formula, symmetry, case, theory, remark, result, observed
Y2ScGaN4, R3m, "(11-20) surface, 8.2 Å film", HSE06, -, electron affinity 1.94 eV, -
hcp Hf, P63/mmc, "(11-20) surface, 9.6 Å film", PBEsol, -, work function 3.25 eV, "Hf (hcp, P63/mmc): work function = 3.9 eV (photoemission)"
Co2NiSi6(1 0 0), I4/mmm, 7.5 Å film, PBEsol, doubtful: the cell's symmetry or starting geometry may have kept it from a lower structure, mean distance to the nearest neighbour 2.292 Å; distance between the film's outermost nuclei 5.924 Å; shortest distance between two atoms 2.247 Å, -
Ge3Si2Sn, Cm, -, PBEsol, -, lattice constant a 13.42 Å; lattice constant b 4.054 Å; lattice constant c 5.736 Å; density 4.615 g/cm³; mean distance to the nearest neighbour 2.427 Å; β of the conventional cell 115.1 °, -
AsF5, I4/m, -, PBE0, -, calculated band gap 6.79 eV, -
HfO2, Pbca, "phosphorus-for-oxygen substitution (PO) (4-fold site), 1 in 32", r²SCAN+D3(BJ), -, net spin moment of the cell 1 μB; largest spin moment on one atom 0.339 μB, -
BNbO4, I41/amd, "neutral boron vacancy defect (VB), 36-atom cell, from the pure elements", LDA, doubtful: it includes the strain energy of another functional's geometry, formation energy 11.47 eV, -
ordered In0.5Al0.5P0.25As0.75(0 1 0), Cm, 4.1 Å film, HSE06@PBE, -, electron affinity 3.41 eV, -
AgCl6MoRb2, Fm-3m, "selenium-for-chlorine substitution (SeCl), 1 in 18", PBE, doubtful: it includes the strain energy of another functional's geometry, substitution energy 1.68 eV, -
Sb4Se5S, Cm, -, PET-OMAD-S (machine-learned potential), doubtful: it includes the strain energy of another functional's geometry, formation energy -0.25 eV/atom, -
ordered GaSb0.75As0.25, P-43m, -, PBEsol, -, longitudinal speed of sound in a polycrystal 4.230 km/s; transverse speed of sound in a polycrystal 2.437 km/s; elastic Debye temperature 268.4 K, -
AgCuIn4(1 0 0), I422, 6.9 Å film, PBE, -, mean distance to the nearest neighbour 2.790 Å; distance between the film's outermost nuclei 5.629 Å; shortest distance between two atoms 2.735 Å, -
kesterite Cu2S4SnZn, -, -, PBEsol, -, lattice constant a 5.382 Å; lattice constant c 10.77 Å; density 4.678 g/cm³; mean distance to the nearest neighbour 2.306 Å; mean distance from S to its 4 nearest neighbours 2.333 Å, "a = 5.434, c = 10.856 Å (kesterite, single crystal, single-crystal XRD), density = 4.49 g/cm³ (tetragonal, directly measured density)"
ordered Hf0.25Zr0.75(11-20), P-6m2, 4.8 Å film, r2SCAN, -, density of states within about 0.2 eV of the Fermi level 1.356 states/eV per atom, -
Ga2AsSb, P3m1, -, LDA, -, density of states within about 0.4 eV of the Fermi level 0.060 states/eV per atom, -
ordered MoS1.5Se0.5, P2/m, "2D form, 2 layers", r2SCAN, -, ionization potential 5.81 eV, -
Al2PAs, R3m, "neutral Al vacancy (next to 1 As and 3 P), 28-atom cell, from the pure elements", PBEsol, -, formation energy 4.93 eV, -
PdAl, P213, "(001) surface, 9.8 Å film", RPBE, -, work function 4.17 eV, -
Nb4Se3S5, -, sheet, PBEsol, -, calculated band gap 0.00 eV, -
Al2Cu(10-10), P-3m1, 7.5 Å film, EAM (force field), -, surface energy 1.24 J/m2, -
ordered Hg0.5Zn0.5Se0.5Te0.5(11-20), P3m1, 6.4 Å film, r2SCAN, -, mean distance to the nearest neighbour 2.537 Å; distance between the film's outermost nuclei 5.038 Å; shortest distance between two atoms 2.403 Å, -
Ni2Cl3Br, C2/m, "sheet, 1 layer", PBE, -, ionization potential 6.44 eV, -
4H hexagonal Ag, -, -, SCC-DFTB (tight binding), -, volume 19.3 Å³/atom, volume = 18.04 Å³/atom (diffraction)
Ir2Sr, Fd-3m, "neutral nitrogen at an interstitial site (N(i)), 24-atom cell", LAK, -, density of states within about 0.4 eV of the Fermi level 0.698 states/eV per atom, -
ordered ZnS0.8Se0.2(1 0 0), Imm2, 7.7 Å film, PBEsol, -, electron affinity 3.63 eV, -
stannite-type CuGaSe4Zn2, -, "neutral gallium vacancy defect (VGa), 32-atom cell", PBEsol, -, calculated widest gap near the Fermi level 0.684 eV; calculated gap between filled and empty levels 0.000 eV, -
ordered GaSe0.5S0.5, P-6m2, "neutral sulfur vacancy defect (VS), 32-atom cell", PBE+D3(BJ), -, mean outward shift of the defect site's first shell of neighbours -0.153 Å; largest shift of a host atom 0.154 Å, -
Pb3S2Se(11-20), P-3m1, 4.2 Å film, LAK, doubtful: it includes the strain energy of another functional's geometry, surface energy 0.18 J/m2, -
GaNbO4, Cmmm, "(010) surface, 10.0 Å film", PBE, -, electron affinity 5.68 eV, -
In2N4ScY, R-3m, "gallium-for-scandium substitution (GaSc), 1 in 4", PBEsol, -, substitution energy 4.33 eV, -
Ba3Nb2O9Sr, P-3m1, "tungsten-for-niobium substitution (WNb), 1 in 4", PBE, -, lattice constant a 5.990 Å; lattice constant c 7.683 Å; mean distance from the doped site to its 3 nearest neighbours 1.904 Å; change in volume per atom -1.154 %, -
WMoSe3Te, P3m1, "I substituting for Te (next to 3 Mo), 1 in 6", PBE, doubtful, net spin moment of the cell 0.197 μB; largest spin moment on one atom 0.053 μB, -